Computed values

Ca2AuN (P2_1/m), neutral vacant Ca site (Va_Ca) (15-fold site), 32-atom cell, from the pure elements / vdW-DF-C09 (remark: doubtful: it includes the strain energy of another functional's geometry) / formation energy 5.06 eV
InGa3P4 (R3m), Sb at the P position (Sb_P) (site 2 of 4), 1 in 16 / PET-OMat-S (machine-learned potential) / substitution energy E_sub 0.90 eV
AgP2 (P2_1/c) / GGA-PBEsol / unit-cell parameter a 6.146 Å / unit-cell edge length b 5.025 Å / lattice parameter c 7.768 Å; vs lab value: a = 6.217, b = 5.059, c = 7.806 Å (on the paper's own axes)
rock salt MgSe (Fm-3m), (001) surface plane, 13.6 Å film / GGA-PBE (remark: doubtful: it includes the strain energy of another functional's geometry) / surface energy σ 0.31 J/m²